Compound & Space group & Case & measured & Method & Remark & Result \\
\hline
tetragonal NiO$_2$Rb & I$\bar{4}$2d, No. 122 & - & - & r²SCAN+rVV10 & - & net spin moment 0.00 Bohr magnetons per atom \\
monoclinic NiS$_4$V$_2$ & C2/m, No. 12 & no spin & - & r²SCAN & - & mass density 4.65 g/cm3; E$_{coh}$ per atom 4.63 eV atom⁻¹; electronic density of states at the Fermi level N(E$_F$) 0.648 per eV per atom \\
tetragonal Na$_2$Se & P4/nmm, No. 129 & no spin & Na2Se (Fm-3m): volume = 26.31 Å³/atom (diffraction) & PBE & - & V/N 25.1 Å³ per atom \\
cubic AgCl$_6$Cs$_2$Tl & Fm$\bar{3}$m, No. 225 & - & - & r²SCAN & - & E$_f$ -1.49 eV atom⁻¹ \\
triclinic Ca$_4$Mn$_4$O$_{11}$Sc & P1, No. 1 & - & - & r²SCAN+U & - & mass density 4.27 g/cm3; signed distance to the hull of all other phases (positive above) 62 meV atom⁻¹ \\
cubic AlOsSi & P2$_1$3, No. 198 & - & - & PBE & - & net spin moment 0.00 Bohr magnetons per atom \\
Be4Cr3N7 & R3 & - & - & r²SCAN & - & mass density 3.88 g/cm3; signed distance to the hull of all other phases (positive above) 203 meV atom⁻¹; E$_{coh}$ per atom 4.98 eV atom⁻¹; electronic density of states at the Fermi level N(E$_F$) 0.40 per eV per atom \\
orthorhombic Ba$_2$FeO$_4$ & Cmce, No. 64 & - & - & r²SCAN+U & - & mass density 6.18 g/cm3; signed distance to the hull of all other phases (positive above) -39 meV atom⁻¹ \\
trigonal I$_6$MnRe & P$\bar{3}$1m, No. 162 & - & - & r²SCAN+U+rVV10 & - & V/N 36.5 Å³ per atom \\
tetragonal Al$_2$InNaS$_4$ & P4/mcc, No. 124 & - & - & r²SCAN & the crystal is unstable & S release energy relative to solid S 1.39 eV per S atom \\
FeZnAs & P4/nmm & - & - & r²SCAN & - & mass density 7.21 g/cm3; E$_{coh}$ per atom 3.11 eV atom⁻¹; electronic density of states at the Fermi level N(E$_F$) 0.188 per eV per atom \\
RbNaRuO3 & Cmcm & - & - & r²SCAN & - & mass density 4.64 g/cm3; signed distance to the hull of all other phases (positive above) 92 meV atom⁻¹; E$_{coh}$ per atom 4.15 eV atom⁻¹ \\